Calculated properties

Crystal; Space group; Case; Functional; Remark; Result; experimental value
ordered Hg0.25Zn0.75S; P3m1, no. 156; +0.75% biaxial strain in the (0001) plane; mBJ; -; computed band gap 2.01 eV; -
SnBr2; Pnma, no. 62; -; vdW-DF-C09; -; computed band gap 2.24 eV; band gap = 3.4 eV (powder, 300 K, diffuse reflectance)
WCo2Al; Fm-3m, no. 225; spins alternating (001) planes; DFT (LDA); doubtful: it includes the strain energy of another functional's geometry; energy relative to the ferromagnetically initialized state -8.69 meV per Co atom; -
ZnCrSi; C2; -; SevenNet-l3i5 (machine-learned potential); without LO-TO splitting; highest optical phonon frequency at Γ 357 cm^-1; -
GeSiCSn; Pmn21, no. 31; +3% uniaxial strain along [100]; DFT (LDA); -; mean density of states in a window of roughly ±0.2 eV centred on E_F 0.268 states/eV per atom; -
Mg2PtPd; Fm-3m, no. 225; -0.5% uniaxial strain along [111]; DFT (r2SCAN); -; volume 15.5 Å3/atom; -
NiZn2MoO6; R3, no. 146; -; PBE+U; -; "length of lattice vector a 5.211 Å; length of lattice vector c 13.93 Å"; -
Li6CdCl8; Fm-3m; -; RPBE; -; effective mass of electrons 0.55 m_e; -
MnNiP; Pnma, no. 62; -; DFT (r2SCAN); -; "mean density of states in a window of roughly ±0.4 eV centred on E_F 0.636 states/eV per atom; spin polarisation in the vicinity of the Fermi level -9.65 %; largest local magnetic moment (spin contribution) 3.132 μ_B"; -
Ti4Ru5Ni; P4/mmm, no. 123; -; optB88-vdW; -; computed band gap 0.00 eV; -
RbMg4ScAs4; P2/m, no. 10; -; PET-OMat-S (machine-learned potential); -; E_f -0.66 eV per atom; -
GeSi3O8; P312; -; DFT (PBE); -; ΔE relative to the P3 configuration -0.717 meV/atom; -